Calculated properties

1. CdS (cadmium sulfide) (space group R3m, no. 160): r2SCAN meta-GGA (remark: without LO-TO splitting) highest phonon wavenumber at q = 0 (without LO–TO splitting) 296 cm-1 [measured: CdS (F-43m): highest zone-centre phonon 246 cm⁻¹ (film, 4.1 nm, 100 K, in situ resonant Raman)]
2. Au3Hg2 (space group I4/mmm, no. 139): r2SCAN meta-GGA (remark: without LO-TO splitting) highest phonon wavenumber at q = 0 (without LO–TO splitting) 113 cm-1
3. Be2ZnCdTe4 (space group Pm): DFT (PBEsol) (remark: without LO-TO splitting) highest phonon wavenumber at q = 0 (without LO–TO splitting) 481 cm-1
4. InSb (indium antimonide), +2% strain along the [110] axis, no transverse cell relaxation: DFT (PBEsol) (remark: without LO-TO splitting) highest phonon wavenumber at q = 0 (without LO–TO splitting) 170 cm-1 [measured: unstrained InSb (zinc blende, F-43m): highest zone-centre phonon 180 cm⁻¹ (Raman spectroscopy)]
5. BaCuP (space group P-6m2, no. 187): r2SCAN meta-GGA (remark: without LO-TO splitting) highest phonon wavenumber at q = 0 (without LO–TO splitting) 234 cm-1
6. ordered Hg0.75Zn0.25S (space group R3m, no. 160): DFT (PBEsol) (remark: without LO-TO splitting) highest phonon wavenumber at q = 0 (without LO–TO splitting) 317 cm-1
7. Al5N2P2As (space group R3m, no. 160), uniaxial strain ε = -1% along [1-100]: r2SCAN meta-GGA (remark: without LO-TO splitting) highest phonon wavenumber at q = 0 (without LO–TO splitting) 725 cm-1
8. zircon-type hafnium silicate, biaxially strained by +2% in the (110) plane, cell otherwise fixed: r2SCAN meta-GGA (remark: without LO-TO splitting) highest phonon wavenumber at q = 0 (without LO–TO splitting) 968 cm-1 [measured: unstrained HfSiO4 (I41/amd): highest zone-centre phonon 1018 cm⁻¹ (Raman spectroscopy)]
9. MgS (magnesium sulfide) (space group P4_2/mnm, no. 136), under biaxial strain of -1% in the (110) plane: DFT (PBEsol) (remark: without LO-TO splitting) highest phonon wavenumber at q = 0 (without LO–TO splitting) 373 cm-1 [measured: unstrained MgS (Fm-3m): highest zone-centre phonon 240 cm⁻¹ (infrared spectroscopy)]
10. InGaB2As4 (space group Amm2, no. 38): DFT (PBEsol) (remark: without LO-TO splitting) highest phonon wavenumber at q = 0 (without LO–TO splitting) 589 cm-1
11. RbScO2 (space group P63/mmc): PET-OMAD-S (machine-learned potential) (remark: without LO-TO splitting) highest phonon wavenumber at q = 0 (without LO–TO splitting) 594 cm-1
12. Sr2TaO4 (space group I4/mmm, no. 139), under 2 GPa: r2SCAN meta-GGA (remark: without LO-TO splitting) highest phonon wavenumber at q = 0 (without LO–TO splitting) 664 cm-1